LDA run on CoMnPd3Pt3 [P-4m2], at the lattice parameters of MnCoPd3Ni3 finished: DOS within ~0.2 eV of EF = 1.373 states/eV per atom, spin polarisation near the Fermi level = -17.56 %, largest single-site spin moment (m_max) = 3.285 Bohr magnetons
PBE run on Al2Si2Y [P-3m1] finished: V/N = 20.1 Å³/atom; vs observed: volume = 20.06 Å³/atom (diffraction)
LDA run on PbO (lead(II) oxide) [P4/nmm], at the lattice parameters of SnO finished: computed min. direct gap = 1.538 eV; vs observed: unstrained PbO (P4/nmm): smallest direct gap = 2.84 eV (300 K, optical absorption)
PBEsol run on ordered Ba0.5Ca0.5TiO3 [Fm-3m], biaxial ε∥ = +1%, (110) plane finished: mass per unit volume = 5.058 g/cc, average distance from each atom to its closest neighbor = 2.120 Å, shortest Ca–neighbor distance in the first coordination shell = 2.747 Å, largest Ca–ligand distance in the first coordination shell = 2.792 Å, strain component in the direction normal to (110) = -0.632 %